Calculations on Ta2Al3 [Fdd2] with DFT-LDA yield a theoretical band gap of 0.00 eV.
Calculations on a (100) slab of tetragonal WMoCr [P4/nmm, no. 129] (6.1 Å thick layer) with HSE12s+SOC yield a theoretical band gap of 0.00 eV.
Calculations on HgZn3Se4 [P3m1] with HISS yield a theoretical band gap of 1.55 eV.
With r²SCAN, we obtain for the (001) surface of Co3PtNi2 [I41/amd] (5.3 Å film) a theoretical band gap of 0.00 eV.
Calculations on a (11-20) slab of rhombohedral calcium hafnate (CaHfO₃) [R-3, no. 148] (8.3 Å thick layer) with AM05 yield a theoretical band gap of 4.08 eV.
With r²SCAN+D3(BJ), we obtain for trigonal PdSeS [P3m1, no. 156] a theoretical band gap of 0.00 eV. Experimentally, PdSeS (alloy, Pbca) has a band gap of 0.65 eV.
With PBEsol+DMFT, we obtain for a (111) film of Ti₃Te (ca. 7 Å thick, outermost titanium exchanged for zirconium) a theoretical band gap of 0.00 eV.
Calculations on a (001) slab of tetragonal GeSi₄ [I4₁/amd, no. 141] (H-terminated 13.7 Å slab) with r²SCAN yield a theoretical band gap of 1.10 eV. Measurements on Si0.8Ge0.2 (alloy, amorphous) find an optical gap of 1.62 eV (film, hydrogenated (a-Si1-xGex:H), glow discharge).
Calculations on a (11-20) slab of trigonal CsYSnCl₆ [P312, no. 149] (14.3 Å thick layer) with GGA-PBEsol yield a theoretical band gap of 3.64 eV.
With HSE, we obtain for a (001) slab of monoclinic K₂IrO₄ [C2/m, no. 12] (17.4 Å thick layer) (remark: doubtful) a theoretical band gap of 1.20 eV.
Calculations on the (101) surface of Nb4VIr5 [P4/mmm] (11.2 Å film) with HSE yield a theoretical band gap of 0.00 eV.
Calculations on a (010) slab of monoclinic MoSi₃C₄ [Cm, no. 8] (4.6 Å thick layer) with HISS (remark: doubtful) yield a theoretical band gap of 0.61 eV.